Ca2NiIr3Sn4 (space group P-4m2, no. 115)
functional: DFT-r2SCAN
modulus of the Ni atomic spin moment with SO coupling: 0.29 μ_B
spin contribution to the total magnetic moment with SOC: 0.31 μB per formula unit

AgAu4Bi (space group F-43m, no. 216)
functional: DFT-r2SCAN
volume: 20.2 Å^3/atom

Au3Sn2Bi2 (space group C2/m, no. 12)
functional: r2SCAN+rVV10
C46: -8.2 GPa

C12H8BrFO (space group Cc, no. 9)
functional: r2SCAN+rVV10
volume: 10.7 Å^3/atom
measured: volume 11.24 Å³/atom (150 K, diffraction)

Hf4PdAg (space group P4/mmm, no. 123)
functional: DFT-r2SCAN
G-modulus: 50.6 GPa
Young's modulus E: 134 GPa
Poisson ratio: 0.33
calculated density: 12.9 g/cm3
incompressibility K: 131 GPa
A^U: 2.2

V2CrAl (space group P4/mmm, no. 123)
functional: DFT-r2SCAN
electric field gradient (EFG) Vzz at vanadium nuclei: -0.61 ×10²¹ V/m²
V quadrupolar asymmetry parameter ηQ: 0.00
absolute value of eQV_zz/h at the vanadium nucleus: 0.767 MHz
frequency of the uppermost V NQR line: 0.164 MHz
electric field gradient (EFG) Vzz at chromium nuclei: 2.54 ×10²¹ V/m²
Cr quadrupolar asymmetry parameter ηQ: 0.00

HfCo6P4 (space group P-6m2, no. 187)
functional: DFT-r2SCAN
volume: 11.3 Å^3/atom

Ce2Rh15Si7 (space group Pm-3m, no. 221)
functional: DFT-r2SCAN
volume: 14.4 Å^3/atom
measured: volume 14.28 Å³/atom (293 K, diffraction)

SrRhGa6 (space group P4/mmm, no. 123)
functional: DFT-r2SCAN
mean Bader atomic volume of strontium: 18.9 Å^3
mean Bader atomic volume of rhodium: 20.5 Å^3
mean Bader atomic volume of gallium: 18.9 Å^3

PrPdZn (space group P-62m, no. 189)
functional: DFT-r2SCAN
distance between the nearest palladium and zinc atoms: 2.67 Å
distance between the nearest praseodymium and palladium atoms: 3.01 Å

Ca2FeIr4Si3 (space group P-4m2, no. 115)
functional: DFT-r2SCAN
logarithmic volume derivative of the magnetic moment: 0.69
incompressibility K: 164 GPa

YRh2PdB (space group P4/mmm, no. 123)
functional: DFT-r2SCAN
colour parameter L*: 81
CIE 1976 a* coordinate: -2
b* coordinate in CIELAB colour space: 2
chroma C*: 3